Calculated properties

Task: estimate the r2SCAN meta-GGA result for Ba$_4$Hf$_3$ZrS$_{12}$ (P-1) (-3% [001] uniaxial strain).
Answer: volume per atom 24.3 A^3/atom

Task: estimate the CHGNet 0.3.0 (machine-learned potential) result for rock-salt HfN (Fm-3m) (at 10 GPa).
Answer: B$_0$ 258 GPa
When HfN (rock salt, Fm-3m) at ambient pressure is measured, the bulk modulus is 306 GPa (from single-crystal elastic constants).

Q: What does GFN1-xTB (tight binding) give for CoNi$_3$Si$_8$ (R-3m) (+1% [100] uniaxial strain)?
A: The energy relative to the unstrained structure is 0.268 meV/atom and the stress along the uniaxial loading direction (positive for tension) is 0.552 GPa.

Q: What does GW (G0W0@PBE) give for zinc monoselenide (ZnSe) (F-43m) (at the lattice parameters of ZnS)?
A: The theoretical direct gap E$_g$,dir is 3.166 eV.
Experiment gives unstrained ZnSe (wurtzite, P63mc) a band gap of 2.83 eV (300 K).

Task: estimate the DFT (PBE) result for SnGeSi2O8 (P1) (+2.4% biaxial strain in the (001) plane).
Answer: electron band mass 0.65 m₀

Task: estimate the DFT (PBE) result for TiLi$_2$ (P6$_3$/mmc).
Answer: electron spin polarization in an energy window around E$_F$ 17.07 %

Q: What does MACE-MPA-0 (machine-learned potential) give for TaBiSb$_2$O$_{10}$ (Pm) (remark: without LO-TO splitting)?
A: The highest-frequency Γ mode without LO–TO splitting is 851 cm^-1.

Task: estimate the DFT (PBEsol) result for PdBi (P63/mmc).
Answer: lowest ω$_{opt}$(Γ) (< 0 if imaginary) 92.36 cm^-1

Task: estimate the AM05 result for ordered CdSe$_{0.25}$Te$_{0.75}$ (Pmm2).
Answer: structural energy difference relative to the Pm form -2.04 meV/atom

Task: estimate the r2SCAN+D3(BJ) result for a 2D sheet of BiSbSe$_3$ (remark: doubtful).
Answer: E$_{vac}$ − E$_{CBM}$ 4.94 eV

Q: What does RPBE give for NiRhCo$_2$ (R-3m)?
A: The D(E) averaged from about 0.2 eV below to about 0.2 eV above E$_F$ is 1.246 states/eV per atom, the average v$_F$ is 3.039 10⁵ m/s, the electron spin polarization in an energy window around E$_F$ is -59.61 % and the maximum site-projected spin moment is 1.802 μ_B.

Q: What does DFT-LDA give for ordered Nb$_{0.5}$Ta$_{0.5}$C (P4/mmm)?
A: The D(E) averaged from about 0.2 eV below to about 0.2 eV above E$_F$ is 0.325 states/eV per atom and the average v$_F$ is 8.738 10⁵ m/s.

Q: What does DFT (PBE) give for NiCuSe$_2$S$_2$ (P2/m)?
A: The volume per atom is 17.8 A^3/atom.

Task: estimate the r2SCAN meta-GGA result for disilver selenide (Ag$_2$Se) (Fm-3m) ((001) biaxial strain, ε = +1.2%).
Answer: volume per atom 21.8 A^3/atom
Measurements on unstrained Ag2Se (P212121) find a volume of 19.80 Å³/atom (diffraction).

Q: What does DFT (PBE) give for Mn2FePt3 (Pmmm) (on the lattice of Mn2FeNi3)?
A: The D(E) averaged from about 0.2 eV below to about 0.2 eV above E$_F$ is 1.160 states/eV per atom.

Task: estimate the PET-OMat-S (machine-learned potential) result for PdFeCo$_3$Ni$_3$ (P4mm) (remark: without LO-TO splitting).
Answer: highest-frequency Γ mode without LO–TO splitting 263 cm^-1